DFT results

When a neutral vacancy on the Te sublattice (V_Te) (site 4 of 4) in W3MoSe4Te4 in P3m1, trigonal (36-site supercell) is calculated with HSE, the theoretical maximum bandgap in the neighbourhood of the Fermi energy is 0.498 eV and the theoretical highest occupied to lowest unoccupied eigenvalue gap is 0.498 eV.
We ran LDA on Al5P4As in R3m, rhombohedral and found that its theoretical maximum bandgap in the neighbourhood of the Fermi energy is 1.212 eV and its theoretical highest occupied to lowest unoccupied eigenvalue gap is 1.212 eV.
Measurements on undoped SiO2 (phase not stated) find a band gap of 9.0 eV (indirect). We ran HSE06@PBE on substitutional Sb on the Si site (Sb_Si) in low cristobalite (silica) (dopant: Sb, 12.5%) and found that its theoretical maximum bandgap in the neighbourhood of the Fermi energy is 3.309 eV, its theoretical highest occupied to lowest unoccupied eigenvalue gap is 1.853 eV, its net spin magnetic moment per cell is 1 μ_B and its largest single-site spin moment (m_max) is 0.184 μ_B.
When La substituting for Mg (site 1 of 2) in MgCdZnO3 in Cm (25% La) is calculated with GGA-PBE, the theoretical maximum bandgap in the neighbourhood of the Fermi energy is 0.904 eV and the theoretical highest occupied to lowest unoccupied eigenvalue gap is 0.000 eV.
When substitutional F on the S site (F_S) in Hf2N2S in P63/mmc, hexagonal (1 out of 6) is calculated with GGA-PBEsol, the theoretical maximum bandgap in the neighbourhood of the Fermi energy is 0.959 eV and the theoretical highest occupied to lowest unoccupied eigenvalue gap is 0.000 eV.
We ran HSE06@PBE on In2Al2BAs5 in P1, triclinic and found that its theoretical maximum bandgap in the neighbourhood of the Fermi energy is 1.041 eV and its theoretical highest occupied to lowest unoccupied eigenvalue gap is 1.041 eV.
We ran HSE06@PBE on substitutional P on the N site (P_N) (site 6 of 6) in In2Ga3AlN6 in P3m1, trigonal (1 out of 24) and found that its theoretical maximum bandgap in the neighbourhood of the Fermi energy is 1.478 eV and its theoretical highest occupied to lowest unoccupied eigenvalue gap is 1.478 eV.
We ran r²SCAN+rVV10 on substitutional Pb on the K site (Pb_K) in KAlF4 (potassium tetrafluoroaluminate) in I-4m2, tetragonal (1 out of 8) and found that its theoretical maximum bandgap in the neighbourhood of the Fermi energy is 6.064 eV and its theoretical highest occupied to lowest unoccupied eigenvalue gap is 0.000 eV.
When substitutional Al on the In site (Al_In) in InGa3Te2Se2 in P3m1, trigonal (1 out of 4) is calculated with r²SCAN+D3(BJ), the theoretical maximum bandgap in the neighbourhood of the Fermi energy is 0.914 eV and the theoretical highest occupied to lowest unoccupied eigenvalue gap is 0.914 eV.
We ran GGA-PBE on Sc6InN7 in Immm, orthorhombic and found that its theoretical maximum bandgap in the neighbourhood of the Fermi energy is 0.391 eV and its theoretical highest occupied to lowest unoccupied eigenvalue gap is 0.391 eV.
We ran HSE06@PBE on a neutral Zr-on-Hf antisite (site 1 of 2) in Hf3ZrO8 in I-42m (24-atom cell) and found that its theoretical maximum bandgap in the neighbourhood of the Fermi energy is 6.326 eV and its theoretical highest occupied to lowest unoccupied eigenvalue gap is 6.326 eV.
We ran AM05 on substitutional O on the N site (O_N) (site 4 of 8) in SnSi5N8 in Pm, monoclinic (dopant: O, 12.5%) and found that its theoretical maximum bandgap in the neighbourhood of the Fermi energy is 1.028 eV and its theoretical highest occupied to lowest unoccupied eigenvalue gap is 0.000 eV.
When SrTiO3 (Pm-3m) is measured, the band gap is 3.2 eV (298 K). We ran PBE+U on cubic strontium titanate and found that its theoretical maximum bandgap in the neighbourhood of the Fermi energy is 2.256 eV and its theoretical highest occupied to lowest unoccupied eigenvalue gap is 2.256 eV.
When Ga substituting for Ge (next to 4 Ge) in Ge5Si3 in Pmm2 (1 in 20) is calculated with GGA-PBEsol, the theoretical maximum bandgap in the neighbourhood of the Fermi energy is 0.339 eV and the theoretical highest occupied to lowest unoccupied eigenvalue gap is 0.000 eV.
When a neutral Te vacancy (site 3 of 3) in Zn6S2SeTe3 in P3m1 (36-atom cell) is calculated with HSE06@PBE, the theoretical maximum bandgap in the neighbourhood of the Fermi energy is 1.072 eV and the theoretical highest occupied to lowest unoccupied eigenvalue gap is 1.072 eV.
We ran GGA-PBEsol on Al3Sb2As in P3m1, trigonal and found that its theoretical maximum bandgap in the neighbourhood of the Fermi energy is 0.386 eV and its theoretical highest occupied to lowest unoccupied eigenvalue gap is 0.386 eV.
We ran GGA-PBEsol on substitutional H on the O site (H_O) (site 3 of 5) in In2GeSiO7 in Cm, monoclinic (1 out of 21) and found that its theoretical maximum bandgap in the neighbourhood of the Fermi energy is 2.469 eV and its theoretical highest occupied to lowest unoccupied eigenvalue gap is 0.000 eV.
We ran GGA-PBEsol on substitutional Ge on the P site (Ge_P) in GaAlPSb in R3m, rhombohedral (1 out of 7) and found that its theoretical maximum bandgap in the neighbourhood of the Fermi energy is 0.286 eV and its theoretical highest occupied to lowest unoccupied eigenvalue gap is 0.000 eV.
In the lab, undoped KI (rocksalt, Fm-3m) shows a band gap of 6.0 eV. When Cl substituting for I in KI in Fm-3m (1 in 16) is calculated with PBE0@PBE, the theoretical maximum bandgap in the neighbourhood of the Fermi energy is 5.540 eV and the theoretical highest occupied to lowest unoccupied eigenvalue gap is 5.540 eV.
We ran HSE on substitutional Cd on the Li site (Cd_Li) in LiSiNO in Pca21, orthorhombic (1 out of 8) and found that its theoretical maximum bandgap in the neighbourhood of the Fermi energy is 3.650 eV, its theoretical highest occupied to lowest unoccupied eigenvalue gap is 0.621 eV and its largest single-site spin moment (m_max) is 0.101 μ_B.
When substitutional Cd on the Na site (Cd_Na) in NaScO2 in R-3m, rhombohedral (+4.5% biaxial strain in the (0001) plane, 1/7 doping) is calculated with mBJ, the theoretical maximum bandgap in the neighbourhood of the Fermi energy is 3.727 eV and the theoretical highest occupied to lowest unoccupied eigenvalue gap is 0.909 eV.
We ran GFN1-xTB (tight binding) on substitutional B on the C site (B_C) (site 7 of 8) in SnSi7C8 in R3m, rhombohedral (dopant: B, 12.5%) and found that its theoretical maximum bandgap in the neighbourhood of the Fermi energy is 0.358 eV and its theoretical highest occupied to lowest unoccupied eigenvalue gap is 0.000 eV.
When Cs2MnTe2 in C2/c is calculated with PBE+U, the theoretical maximum bandgap in the neighbourhood of the Fermi energy is 2.326 eV and the theoretical highest occupied to lowest unoccupied eigenvalue gap is 2.326 eV.
We ran GGA-PBEsol on a neutral Au-on-S antisite (3-fold site) in Cs4Au6S5 in P31m (30-atom cell) and found that its theoretical maximum bandgap in the neighbourhood of the Fermi energy is 1.397 eV and its theoretical highest occupied to lowest unoccupied eigenvalue gap is 0.000 eV.
We ran HSE06@PBE on substitutional Pb on the Ba site (Pb_Ba) (site 1 of 2) in Ba3HfZr2O9 in P4/mmm, tetragonal (1 out of 6) and found that its theoretical maximum bandgap in the neighbourhood of the Fermi energy is 5.112 eV and its theoretical highest occupied to lowest unoccupied eigenvalue gap is 5.112 eV.
In the lab, undoped InP (cubic (-43m), F-43m) shows a band gap of 1.35 eV. We ran r²SCANh on Pb substituting for In in zinc-blende InP in F-43m (1 in 27) (remark: doubtful) and found that its theoretical maximum bandgap in the neighbourhood of the Fermi energy is 0.551 eV and its net spin magnetic moment per cell is 1 μ_B.
When CdZn3O4 (alloy, P63mc) is measured, the band gap is 2.46 eV (film, near-band-edge luminescence). We ran HSE06@PBE on a neutral vacancy on the O sublattice (V_O) (site 2 of 4) in CdZn3O4 in P3m1, trigonal (32-site supercell) and found that its theoretical maximum bandgap in the neighbourhood of the Fermi energy is 0.983 eV and its theoretical highest occupied to lowest unoccupied eigenvalue gap is 0.983 eV.
When C substituting for N in Li2PNO2 in Cmc21 (25% C) is calculated with r²SCAN+D4, the theoretical maximum bandgap in the neighbourhood of the Fermi energy is 4.093 eV and the theoretical highest occupied to lowest unoccupied eigenvalue gap is 1.820 eV.
Experimentally, In2O3 (cubic, Ia-3) has a band gap of 2.8 eV (direct). We ran HSEsol on In2O3 (indium oxide) in Pbca, orthorhombic and found that its theoretical maximum bandgap in the neighbourhood of the Fermi energy is 2.222 eV and its theoretical highest occupied to lowest unoccupied eigenvalue gap is 2.222 eV.
When a substitutional Li impurity (Li_C) in a sheet of C (carbon) (dopant: Li, 2.08%) is calculated with HSE (remark: doubtful: the k-mesh, or the interpolation on it, may be too coarse), the theoretical maximum bandgap in the neighbourhood of the Fermi energy is 0.860 eV, the theoretical highest occupied to lowest unoccupied eigenvalue gap is 0.860 eV, the net spin magnetic moment per cell is 1 μ_B and the largest single-site spin moment (m_max) is 0.253 μ_B.
When substitutional Cd on the Ga site (Cd_Ga) (next to 1 Ga and 3 Se) in Ga2SeS in P-6m2, hexagonal (1 out of 16) is calculated with r²SCAN (remark: doubtful: the moment doesn't fit the electron count, so bands are partly filled on this k-mesh), the theoretical maximum bandgap in the neighbourhood of the Fermi energy is 0.841 eV and the theoretical highest occupied to lowest unoccupied eigenvalue gap is 0.000 eV.
When a neutral vacancy on the C sublattice (V_C) (site 3 of 5) in SnSi4C5 in Cm, monoclinic (30-site supercell) is calculated with HSE (remark: doubtful: the moment doesn't fit the electron count, so bands are partly filled on this k-mesh), the theoretical maximum bandgap in the neighbourhood of the Fermi energy is 1.229 eV, the theoretical highest occupied to lowest unoccupied eigenvalue gap is 0.000 eV, the net spin magnetic moment per cell is 1.5 μ_B and the largest single-site spin moment (m_max) is 0.179 μ_B.